Calculated properties

| Formula | Symmetry | Case | Functional | Remark | top zone-centre optical mode [1/cm] | experiment |
|---|---|---|---|---|---|---|
| WSSe | - | sheet, -1% biaxial strain in its plane | PBE | without LO-TO splitting | 407 | - |
| trigonal GaLuYN₃ | P3m1, no. 156 | - | PET-OMAD-S (machine-learned potential) | without LO-TO splitting | 573 | - |
| rhombohedral In₂SeS | R3m, no. 160 | - | PET-MAD-S 1.6+D3(BJ) (machine-learned potential) | without LO-TO splitting | 276 | - |
| tetragonal GaLiO₂ | P4/mmm, no. 123 | uniaxially strained by +1.6% along [001] | PBEsol+D3(BJ) | without LO-TO splitting | 636 | - |
| hexagonal Ge₃Si | P6̄m2, no. 187 | uniaxially strained by -2% along [0001] | Tersoff (force field) | without LO-TO splitting | 516 | - |
| rhombohedral Sb₂S₃ | R3̄m, no. 166 | - | PBE+D3(BJ) | without LO-TO splitting | 288 | - |
| cubic perovskite MoPbO₃ | Pm3̄m, no. 221 | - | PET-OMAD-S (machine-learned potential) | without LO-TO splitting | 560 | - |
| cubic Ag2O | Pn-3m | - | PBEsol | without LO-TO splitting | 562 | highest zone-centre phonon = 540 cm⁻¹ (powder, 300 K, far-infrared absorption) |
| Ti4NbN5 | R-3m | - | PET-MAD-S 1.6 (machine-learned potential) | without LO-TO splitting | 566 | - |
| orthorhombic Ni₃Ru₅Ge₄ | Pmm2, no. 25 | - | SevenNet-l3i5 (machine-learned potential) | without LO-TO splitting | 307 | - |
| monoclinic InScSi₂O₇ | C2, no. 5 | - | MACE-MPA-0 (machine-learned potential) | without LO-TO splitting | 1083 | - |
| KAg2PS4 | I-42m | at 6 GPa | PBEsol | without LO-TO splitting | 554 | - |
| rhombohedral KSbO₂ | R3̄m, no. 166 | - | PBEsol | without LO-TO splitting | 383 | - |
| wurtzite InSb | P63mc | - | PBEsol | without LO-TO splitting | 174 | InSb (zinc blende, F-43m): highest zone-centre phonon = 180 cm⁻¹ (Raman spectroscopy) |
| δ-HfN | - | (001) plane strained biaxially by +2.25% | PBE | without LO-TO splitting | 498 | - |
| rhombohedral SiGe | R3̄m, no. 166 | (0001) plane strained biaxially by +0.5% | GFN1-xTB (tight binding) | without LO-TO splitting | 389 | Si0.5Ge0.5 (diamond-type random alloy, Fd-3m): highest zone-centre phonon = 490 cm⁻¹ (film, 300 K, Raman scattering) |
| hcp Cu | P6₃/mmc, no. 194 | +2.4% (112̄0) biaxial strain, out-of-plane dimension fixed | PBEsol | without LO-TO splitting | 226 | - |
| half-Heusler NiTiSi | - | (110) plane strained biaxially by -2.4% | PBE | without LO-TO splitting | 364 | - |
| tetragonal B₂PN | P4̄m2, no. 115 | (001) plane strained biaxially by -2.4% | PBE | without LO-TO splitting | 923 | - |
| trigonal Mg₃Sb₂ | - | - | PBEsol | without LO-TO splitting | 247 | - |
| C | - | two-dimensional crystal | GFN1-xTB (tight binding) | without LO-TO splitting | 1503 | - |
| hexagonal MoWS₂Se₂ | P6̄m2, no. 187 | at a pressure of 2 GPa | PBE+D3(BJ) | without LO-TO splitting | 460 | - |
| trigonal TaSi₅C₆ | P3m1, no. 156 | - | GFN1-xTB (tight binding) | without LO-TO splitting | 816 | - |
| tetragonal Ir₂YSi₂ | I4/mmm, no. 139 | at a pressure of 9 GPa | r2SCAN | without LO-TO splitting | 534 | - |